{"formula": "Cu2PbCl6", "sg": "R3", "xc": "rVV10", "elastic constant C33 [GPa]": 23.33, "elastic constant C44 [GPa]": 4.68, "Poisson's ratio (Hill average)": 0.365}
{"formula": "FrKCl2", "sg": "R-3m", "xc": "PET-MAD-S 1.6 (machine-learned potential)", "elastic constant C44 [GPa]": 9.46, "Poisson's ratio (Hill average)": 0.292, "longitudinal speed of sound in a polycrystal [km/s]": 2.597, "transverse speed of sound in a polycrystal [km/s]": 1.407, "elastic Debye temperature [K]": 138.7}
{"formula": "IrGe", "sg": "Pnma", "xc": "SevenNet-0 (machine-learned potential)", "volume [Å³ per atom]": 15.9, "measured": "volume 15.37 Å³/atom (diffraction)"}
{"formula": "MgCdZn2Te3S", "sg": "Cm", "xc": "SevenNet-0+D3(BJ) (machine-learned potential)", "bulk modulus [GPa]": 47}
{"formula": "W2TiB2", "sg": "P4/mbm", "xc": "SevenNet-0 (machine-learned potential)", "bulk modulus [GPa]": 264}
{"formula": "CdSc2In", "sg": "C2/m", "xc": "DFT-HSE06", "density of states within about 0.4 eV of the Fermi level [states/eV per atom]": 0.547}
{"formula": "Be3ZnSe4", "sg": "P-43m", "case": "at 2.5 GPa", "xc": "DFT-HSE06", "theoretical smallest direct gap [eV]": 3.492}
{"formula": "Rb2V2BrCl5", "sg": "Amm2", "xc": "DFT (LDA)", "remark": "not the ground state; doubtful", "net moment [μB per atom]": 0.45}
{"formula": "Ba2Sr2Zn", "sg": "P4/mmm", "xc": "DFT-PBEsol", "volume [Å³ per atom]": 49.9}
{"formula": "NbPd5Zn", "sg": "P4/mmm", "xc": "SG4", "density of states within about 0.2 eV of the Fermi level [states/eV per atom]": 0.207}
{"formula": "1T-vanadium(IV) selenide", "sg": "P-3m1", "case": "+1.6% biaxial strain in the (0001) plane", "xc": "HSE06+D3(BJ)", "lowest optical phonon at the zone centre (negative if imaginary) [cm⁻¹]": 151.8}
{"formula": "4H-zinc monosulfide", "case": "-0.8% uniaxial strain along [0001]", "xc": "HSE12", "theoretical band gap [eV]": 3.85, "measured": "unstrained ZnS (4H, P63mc): band gap 3.85 eV"}
{"formula": "TaVC2", "sg": "Pmmn", "xc": "HSE12s+SOC", "density of states within about 0.2 eV of the Fermi level [states/eV per atom]": 0.357}
{"formula": "VIrNi", "sg": "P63/mmc", "xc": "mBEEF", "volume [Å³ per atom]": 12.2}
{"formula": "InTeS", "sg": "Cmcm", "case": "at 1.5 GPa", "xc": "DFT-r2SCAN", "volume [Å³ per atom]": 25.9}
{"formula": "ScGa3Al2", "sg": "P-3m1", "xc": "DFT-PBEsol", "energy of formation [eV per atom]": -0.29}